| formula | space group | case | observed | theory | result |
|---|---|---|---|---|---|
| monoclinic Bi<sub>4</sub>AsTe<sub>4</sub>Cl | C2/m, no. 12 | -2% biaxial strain in the (100) plane | - | PBE+D3(BJ) | elastic strain energy 5.256 meV per atom; half-trace of the in-plane stress tensor (compression negative) -1.296 GPa |
| hexagonal Ta<sub>2</sub>VN<sub>3</sub> | P-6, no. 174 | -0.75% biaxial strain in the (0001) plane | - | DFT-PBEsol | atomic volume 10.4 Å^3/atom |
| cubic CsSnI<sub>3</sub> | - | - | CsSnI3 (Pnma): volume 43.59 Å³/atom (300 K, diffraction) | PET-OMat-S (machine-learned potential) | atomic volume 50.0 Å^3/atom |
| tetragonal RuO<sub>2</sub> | I4<sub>1</sub>/amd, no. 141 | - | RuO2 (P42/mnm): formation enthalpy -305.1 kJ/mol (298 K, Kubaschewski thermochemical tables) | DFT-PBE | formation enthalpy -0.87 eV atom⁻¹ |